DFT results

Within PET-OMAD-S (machine-learned potential), In2GaSb2As [P3m1] is found to have a heat of formation of -0.12 eV/atom.
Within vdW-DF3-opt2, Ti₂Al [P6₃/mmc, No. 194] is found to have a volume of 16.3 Å3/atom.
Within HSE06, Sr₂AlVO₆ [Fm3̄m, No. 225] is found to have a calculated direct band gap of 2.754 eV, a Hill-averaged shear modulus G_H of 124.7 GPa, an E_VRH of 307.5 GPa, a ν (Hill average) of 0.233, a longitudinal wave velocity of the polycrystalline aggregate of 8.184 km s⁻¹ and a transverse sound velocity v_t of the polycrystalline aggregate of 4.827 km s⁻¹.
Ti₃Pt₂PdIn₂Al [Amm2, No. 38] was studied in PBEsol (remark: without LO-TO splitting), where its maximum zone-center phonon frequency (no LO-TO splitting) equals 350 1/cm.
Within r2SCAN+rVV10, Sr₂AlNbO₆ [Fm3̄m, No. 225] is found to have a heat of formation of -3.37 eV/atom.
When Fe2B (tetragonal CuAl2-type, I4/mcm) at ambient pressure is measured, the ordered moment is 1.9 μB (for Fe). Within optB88-vdW, tetragonal Fe₂B (at p = 8 GPa) is found to have a DOS within ~0.2 eV of E_F of 0.773 states/eV per atom, a spin polarization ratio near the Fermi energy of -17.86 % and a maximum local spin moment of 1.802 μB.
Ca₄Au₄Bi₃As [Imm2, No. 44] was studied in PBEsol, where its lowest q = 0 optical phonon frequency ν_opt (minus sign if imaginary) equals -36.17 1/cm.
Within HSE06, BaNiBiO₆ [P312, No. 149] (remark: doubtful: the run may have ended in a false, metastable or unconverged electronic or spin state) is found to have a lowest q = 0 optical phonon frequency ν_opt (minus sign if imaginary) of -1284 1/cm.
Within r²SCAN, CsRbCa2Sb2 [P4mm] is found to have a volume of 42.5 Å3/atom.
Ga₃AlP₃N [Pmm2, No. 25] was studied in PBEsol, where its heat of formation equals -0.44 eV/atom.
Within PBEsol, BeCd₃Te₃Se [R3m, No. 160] (remark: doubtful) is found to have a one-third of the trace of the high-frequency dielectric tensor of 8.422 and a direction-averaged n(0) of 2.902.
2H-NbS₂ (uniaxial strain ∥ [112̄0]: +3%) was studied in LDA, where its lowest q = 0 optical phonon frequency ν_opt (minus sign if imaginary) equals 42.29 1/cm.
Sr2RuGa [R3m] (+0.75% biaxial strain in the (0001) plane) was studied in PET-MAD-S 1.6 (machine-learned potential), where its lowest q = 0 optical phonon frequency ν_opt (minus sign if imaginary) equals 76.92 1/cm.
AgInGeSe₄ [I4̄, No. 82] was studied in r²SCAN, where its heat of formation equals -0.45 eV/atom.
Within r²SCAN, MgB2C2 [Pnnm] is found to have a unit-cell edge length a of 4.616 Å, a b lattice parameter of 7.204 Å, a unit-cell parameter c of 2.766 Å, a crystallographic density D_x of 2.526 g/cm^3, a mean NN distance of 1.721 Å and a shortest C–neighbor distance in the first coordination shell of 1.570 Å.
Within PET-OMat-S (machine-learned potential), Li₂CaI₄ [C2/m, No. 12] is found to have a bulk modulus of 11 GPa.
FeRuRh₁₀ [C2/m, No. 12] was studied in vdW-DF2 (remark: not the ground state), where its DOS within ~0.4 eV of E_F equals 1.518 states/eV per atom, its spin polarization ratio near the Fermi energy equals 7.01 % and its maximum local spin moment equals 2.965 μB.
Within MS0, CaSn₂Se₃ [P3̄m1, No. 164] is found to have a CBM effective mass of 0.18 m_e.
Within HSE12s, Li₂BeSnTe₄ [I4̄, No. 82] is found to have a calculated energy gap of 1.71 eV.
Within LAK, Ta3Rh5 [Cmmm] (+0.8% biaxial strain in the (001) plane) is found to have a calculated energy gap of 0.00 eV.
CrCo3 [Pm-3m] was studied in HSE06, where its magnetization M equals 1.37 μB per atom.
Within PET-OMat-S (machine-learned potential), HgCd₂Zn₃Te₆ [P3m1, No. 156] is found to have a Hill-averaged shear modulus G_H of 16.13 GPa, an E_VRH of 42.20 GPa, an elastic modulus C11 of 60.46 GPa, an elastic modulus C12 of 24.77 GPa, an elastic modulus C13 of 22.31 GPa and an elastic modulus C33 of 70.96 GPa.
Within r2SCANh, α-CdSO₄ is found to have a calculated energy gap of 4.94 eV.
RuPt [P4/mmm, No. 123] (+4.5% [100]/[001] shear strain) was studied in PET-OMAD-S (machine-learned potential), where its elastic strain energy equals 17.76 meV atom⁻¹ and its σ_shear equals 8.946 GPa.